Calculated properties

| compound | symmetry | case | functional | remark | result | experimental value |
|---|---|---|---|---|---|---|
| indium(I) bromide | Cmcm, No. 63 | - | PET-OMAD-S (machine-learned potential) | - | atomic volume 30.4 Å^3/atom | volume = 32.67 Å³/atom (diffraction) |
| AgAlNa4Sn2 | C2/m, No. 12 | +1% strain applied along the [001] axis | PBEsol | doubtful | average DOS within approximately ±0.2 eV of the Fermi level 0.156 states/eV per atom | - |
| Ga2Na2S3Se | Pm, No. 6 | cell parameters taken from In2Ga2S3Se | PBE | - | nearest-neighbor distance averaged over all atoms 2.607 Å; mean Na-site bond distance (CN = 4) 3.167 Å | - |
| CdEuSTe | R3m, No. 160 | - | revPBE+U | - | magnetic moment 1.75 Bohr magnetons per atom | - |
| CdI2-type magnesium chloride | - | - | PBE+D3(BJ) | - | atomic volume 22.1 Å^3/atom | volume = 22.68 Å³/atom (diffraction) |
| Fe4MnTi | P-6m2, No. 187 | - | PBE | doubtful | mass per unit volume 7.279 g cm⁻³; nearest-neighbor distance averaged over all atoms 2.467 Å; unit-cell edge length a 4.715 Å; c lattice constant 7.729 Å; mean Ti-site bond distance (CN = 16) 2.801 Å | - |
| MgZnO2 | P4/mmm | -0.75% biaxial strain in the (001) plane | PBEsol | - | unit-cell edge length a 2.981 Å; c lattice constant 4.267 Å; mass per unit volume 5.328 g cm⁻³; nearest-neighbor distance averaged over all atoms 2.108 Å; shortest bond length from Zn to its first coordination sphere 2.108 Å; longest Zn–X distance (X = first-shell neighbor) 2.133 Å | - |
| CsSb2 | Fd-3m, No. 227 | - | PBEsol | doubtful | average DOS within approximately ±0.2 eV of the Fermi level 0.917 states/eV per atom | - |
| Fe4TeSeO12 | Cmmm | - | PET-OMat-S (machine-learned potential) | - | atomic volume 10.8 Å^3/atom | - |
| AuPd | R-3m, No. 166 | -1.5% biaxial strain parallel to (10-10) | PBE | - | calculated bandgap 0.00 eV | - |
| AlInO6Zn3 | R3m, No. 160 | - | PBEsol | - | CBM effective mass 0.23 m₀ | - |
| tin(II) bromide | Pnma, No. 62 | - | rev-vdW-DF2 | - | atomic volume 30.5 Å^3/atom | - |
| In3P2Sb | I-4m2, No. 119 | - | PBE0 | - | calculated bandgap 1.19 eV | - |
| nickel | Fm-3m, No. 225 | +1.5% biaxial strain parallel to (111) | revTPSS | - | magnetic moment 0.67 Bohr magnetons per atom | unstrained Ni (fcc, Fm-3m): saturation moment per atom = 0.61 μB (0 K) |
| SSe2TeZn4 | P3m1, No. 156 | - | GW (G₀W₀@PBE) | - | calculated bandgap 1.22 eV | - |
| AlInN3Sc | P3m1, No. 156 | -3% strain applied along the [1-100] axis | PET-OMAD-S (machine-learned potential) | - | energy difference ΔE with respect to the unstrained lattice 10.63 meV per atom; applied uniaxial stress (σ > 0 for tension) -10.94 GPa | - |
| AlNbRuTi | F-43m, No. 216 | at a pressure of 2.5 GPa | PBE | - | average DOS within approximately ±0.2 eV of the Fermi level 1.327 states/eV per atom; Fermi-surface average of v_F 2.445 10⁵ m/s | - |
| AgBr3K2 | P-3m1, No. 164 | - | PET-MAD-S 1.6 (machine-learned potential) | - | formation energy per atom -1.56 eV per atom | - |
| Ni3PdSi8 | Cmmm, No. 65 | - | MACE-MPA-0 (machine-learned potential) | without LO-TO splitting | highest phonon wavenumber at q = 0 (without LO–TO splitting) 317 1/cm | - |
| AgO2 | Cmcm, No. 63 | - | PBE+D3(BJ) | - | average DOS within approximately ±0.2 eV of the Fermi level 0.713 states/eV per atom | - |
| As2Cr2I2V | C2/m, No. 12 | - | PBE | - | average DOS within approximately ±0.2 eV of the Fermi level 0.237 states/eV per atom; spin polarisation near the Fermi level 88.99 %; highest spin magnetic moment among all atomic sites 3.694 Bohr magnetons | - |
| Cl4CuFe | Cmmm, No. 65 | - | PBE | - | calculated bandgap 0.00 eV | - |
| ordered Si0.5Ge0.125Sn0.375 | Cmm2, No. 35 | +1.6% biaxial strain parallel to (001) | revTPSS | - | atomic volume 26.0 Å^3/atom | - |
| BaGeTi | P4/nmm, No. 129 | (001) in-plane biaxial strain of +1.6%, no out-of-plane cell relaxation | r²SCAN | - | nearest-neighbor distance averaged over all atoms 2.917 Å; shortest bond length from Ti to its first coordination sphere 2.624 Å; longest Ti–X distance (X = first-shell neighbor) 2.624 Å | - |